First-principles data

1. BaCaSb in No. 129: DFT (PBEsol) softest optical mode frequency at q = 0 (negative if unstable) 44.29 cm-1
2. Ca₂NbN₃ in No. 15, -2% biaxial strain in the (010) plane: DFT (PBEsol) electron effective mass 0.93 mₑ
3. V₂CoAuNi₈ in No. 115: MACE-MPA-0 (machine-learned potential) formation energy 0.00 eV/atom
4. C₃H₆N₈ in No. 2, at 3 GPa: DFT-LDA electron effective mass 4.37 mₑ
5. cobalt mononitride in No. 186: rSCAN average DOS within approximately ±0.2 eV of the Fermi level 0.626 states/eV per atom, Fermi-surface average of vF 4.570 10⁵ m/s
6. PbSiAs₂ in No. 122: DFT-LDA formation energy 0.04 eV/atom
7. La2AlSi in Amm2, -1.5% biaxial strain in the (010) plane: optB88-vdW average DOS within approximately ±0.2 eV of the Fermi level 0.754 states/eV per atom, energy difference ΔE with respect to the unstrained lattice 3.851 meV per atom, average in-plane stress (tensile positive) -1.561 GPa
8. Ba₂Au₃P₃ in No. 71: vdW-DF-C09 (remark: doubtful: it includes the strain energy of another functional's geometry) formation energy -0.65 eV/atom
9. ordered CuGa₀.₅Al₀.₅Se₂ in No. 39, +3.6% biaxial strain in the (001) plane: PET-OMat-S (machine-learned potential) mean atomic volume 23.1 Å^3/atom
10. ScAlGe in No. 63: DFT (PBEsol) mean atomic volume 17.6 Å^3/atom
11. Li3NbO8 in I-42m: hybrid DFT (HSE06) calculated density 3.124 g/cm^3, avg. NN distance rNN 1.658 Å, lattice parameter along the a axis 5.593 Å, unit-cell parameter c 8.215 Å, d_avg (Li site to first-shell neighbours) 2.559 Å
12. SrFe₂ZrO₆ in No. 123: SevenNet-0 (machine-learned potential) mean atomic volume 11.6 Å^3/atom
13. wurtzite-stannite copper zinc germanium selenide, -0.8% biaxial strain in the (100) plane: vdW-DF2 mean atomic volume 24.8 Å^3/atom; vs experiment: unstrained Cu2ZnGeSe4 (I-42m): volume = 21.73 Å³/atom (diffraction)
14. Hf5Si3 in P63/mcm: DFT (r2SCAN) calculated density 11.09 g/cm^3, avg. NN distance rNN 2.705 Å, lattice parameter along the a axis 7.851 Å, unit-cell parameter c 5.479 Å, d_avg (Hf site to first-shell neighbours) 3.069 Å; vs experiment: density = 10.83 g/cm³ (Mn5Si3 type), a = 7.89, c = 5.558 Å (Mn5Si3 type)
15. TiCoGe in No. 186: hybrid DFT (HSE06) calculated energy band gap 0.00 eV
16. ordered CoS₀.₂₅Te₀.₇₅ in No. 99: DFT-LDA average DOS within approximately ±0.2 eV of the Fermi level 1.098 states/eV per atom
17. Sn₂BiNbO₆ in No. 146, +3% uniaxial strain along [11-20]: rev-vdW-DF2 mean atomic volume 17.8 Å^3/atom
18. Rh4NiCu5 in P3m1: HISS calculated energy band gap 0.00 eV
19. Co4CuSn5 in P4/mmm: DFT (r2SCAN) (remark: doubtful) mean atomic volume 16.2 Å^3/atom
20. Al6AsP5 in Cm, -2% uniaxial strain along [001]: LAK orientationally averaged effective hole mass (harmonic average) 0.391 mₑ
21. MgMnW₂O₈ in No. 3, spins 120° spiral: PBEsol+U maximum local spin moment 4.583 μB, energy relative to the solution from a ferromagnetic initial guess -6.703 meV per Mn atom
22. PbZn₂Se₂Te in No. 71: DFT (PBEsol) mean atomic volume 23.5 Å^3/atom
23. Hf₂Pt₂Co₂ZnGa in No. 115, at 6 GPa: DFT (PBEsol) mean atomic volume 14.3 Å^3/atom
24. TaW₃S₃Se₅ in No. 156: GFN1-xTB (tight binding) average DOS within approximately ±0.4 eV of the Fermi level 0.337 states/eV per atom